Relaxed structures from a DFT study of Ge (Fd-3m) with Zn on 1.56% of the Ge sites (6.8×10²⁰ cm⁻³); periodic array of neutral dopants, at the undoped r2SCAN lattice

They can include metastable forms, forms that only their symmetry keeps from distorting, and reference structures, such as a clean host or a free molecule. Many lattices were held, and may come from another functional.

A doped cell (63 Ge and 1 Zn atoms), relaxed in r2SCAN on the undoped crystal's lattice:
64
Lattice="11.353 0 0 0 11.353 0 0 0 11.353" pbc="T T T"
Ge 0.702 0.689 0.7
Ge 6.397 0.735 0.698
Ge 3.55 3.547 0.704
Ge 9.203 3.542 0.7
Ge 0.708 6.389 0.703
Ge 6.392 6.389 0.702
Ge 3.55 9.232 0.702
Ge 9.249 9.236 0.697
Ge 4.966 2.129 2.13
Ge 10.643 2.129 2.115
Ge 2.129 4.968 2.125
Ge 7.808 4.972 2.131
Ge 4.971 7.81 2.123
Ge 10.644 7.805 2.13
Ge 2.133 10.647 2.131
Ge 7.81 10.649 2.114
Ge 3.549 0.712 3.546
Ge 9.226 0.712 3.545
Ge 0.708 3.547 3.546
Ge 6.393 3.544 3.548
Ge 3.55 6.388 3.546
Ge 9.226 6.388 3.546
Ge 0.706 9.232 3.547
Ge 6.391 9.23 3.544
Ge 2.134 2.13 4.962
Ge 7.811 2.126 4.979
Ge 4.971 4.966 4.967
Ge 10.643 4.973 4.963
Ge 2.127 7.81 4.967
Ge 7.808 7.804 4.962
Ge 4.966 10.647 4.961
Ge 10.641 10.649 4.979
Ge 0.701 0.736 6.393
Ge 6.397 0.687 6.393
Ge 3.551 3.545 6.389
Ge 9.25 3.54 6.394
Ge 0.706 6.39 6.389
Ge 6.393 6.386 6.388
Ge 3.547 9.232 6.387
Ge 9.202 9.235 6.394
Ge 4.982 2.126 7.807
Ge 10.616 2.101 7.837
Ge 2.134 4.973 7.804
Ge 7.81 4.954 7.807
Ge 4.966 7.805 7.803
Ge 10.64 7.82 7.807
Ge 2.116 10.65 7.807
Ge 7.839 10.677 7.835
Ge 3.548 0.712 9.223
Zn 9.225 0.716 9.221
Ge 0.703 3.542 9.201
Ge 6.397 3.539 9.246
Ge 3.55 6.389 9.221
Ge 9.225 6.386 9.223
Ge 0.699 9.237 9.246
Ge 6.397 9.236 9.199
Ge 2.118 2.129 10.64
Ge 7.839 2.101 10.612
Ge 4.965 4.973 10.639
Ge 10.644 4.957 10.641
Ge 2.134 7.806 10.638
Ge 7.81 7.82 10.637
Ge 4.982 10.65 10.637
Ge 10.613 10.679 10.61
